| Formula | Space group | System | Method | Result | lab value |
|---|---|---|---|---|---|
| orthorhombic titanium iridium oxide TiIrO4 | No. 65 | - | PBE | a-axis length 6.465 Å; unit-cell edge length b 6.512 Å; unit cell dimension c 3.082 Å | - |
| Sn3PtSe8 | P-3m1 | - | r²SCAN+rVV10 | a-axis length 3.797 Å; unit cell dimension c 24.04 Å | - |
| cubic antiperovskite Ba3NBi | - | point defect C_N, 25% C-doped | PBEsol | a-axis length 5.512 Å; mean distance between the dopant and its 6 nearest neighbours 2.799 Å; change in average atomic volume 1.023 % | - |
| orthorhombic sodium lithium gold germanide NaLiAu2Ge2 | No. 44 | - | PBEsol | a-axis length 4.320 Å; unit-cell edge length b 6.901 Å; unit cell dimension c 7.546 Å | - |
| monoclinic SiGe | No. 12 | - | PBEsol | a-axis length 6.782 Å; unit-cell edge length b 3.923 Å; unit cell dimension c 12.98 Å; D_calc 3.935 g/cm^3; average nearest-neighbour interatomic distance 2.384 Å; average distance from Ge to its 4 nearest neighbors 2.406 Å | - |
| tetragonal NbNiAl2 intermetallic | No. 119 | - | PBEsol | a-axis length 3.773 Å; unit cell dimension c 8.095 Å; D_calc 5.923 g/cm^3; average nearest-neighbour interatomic distance 2.668 Å; minimum nearest-neighbour distance 2.668 Å | - |
| GeSb2Se4 | R-3m | - | PBEsol | a-axis length 3.869 Å; unit cell dimension c 38.01 Å; D_calc 6.392 g/cm^3; average nearest-neighbour interatomic distance 2.754 Å; minimum nearest-neighbour distance 2.687 Å | - |
| rhombohedral ZrNCl | No. 166 | - | PBE+D3(BJ) | a-axis length 3.593 Å; unit cell dimension c 27.49 Å | a = 3.604, c = 27.672 Å (diffraction) |
| Zr2S3Se | P3m1 | - | PBE+D3(BJ) | a-axis length 3.662 Å; unit cell dimension c 11.60 Å | - |
| cubic SrTiO3 | Pm-3m | La substituting for Sr, 25% La | PBEsol | a-axis length 3.900 Å; mean distance between the dopant and its 12 nearest neighbours 2.722 Å; change in average atomic volume 0.310 % | - |
| rhombohedral strontium copper arsenide SrCu4As2 | No. 166 | point defect S_As, 25% S-doped | r²SCAN | a-axis length 4.131 Å; unit cell dimension c 24.18 Å; mean distance between the dopant and its 4 nearest neighbours 2.535 Å; change in average atomic volume 1.373 % | - |
| orthorhombic TiGe3O8 | No. 65 | - | PBEsol | a-axis length 6.319 Å; unit-cell edge length b 6.348 Å; unit cell dimension c 5.829 Å | - |
| monoclinic indium gallium aluminum antimonide In2GaAlSb4 | No. 6 | - | PBEsol | a-axis length 6.307 Å; unit-cell edge length b 4.476 Å; unit cell dimension c 8.963 Å | - |
| monoclinic SnSiO4 | No. 5 | - | PBE | a-axis length 13.29 Å; unit-cell edge length b 5.080 Å; unit cell dimension c 9.240 Å; D_calc 2.997 g/cm^3; average nearest-neighbour interatomic distance 1.741 Å; angle between the a and c axes of the conventional cell 131.5 ° | - |
| γ-Y2Si2O7 | P21/c | - | PBEsol | a-axis length 4.710 Å; unit-cell edge length b 10.81 Å; unit cell dimension c 5.569 Å; angle between the a and c axes of the conventional cell 95.98 ° | - |
| titanium germanide TiGe2 | - | slab model of the (010) surface, around 11 Å in thickness | PBEsol | a-axis length 4.994 Å; unit-cell edge length b 8.739 Å; average nearest-neighbour interatomic distance 2.594 Å; thickness d from the bottommost to the topmost atom 9.716 Å | - |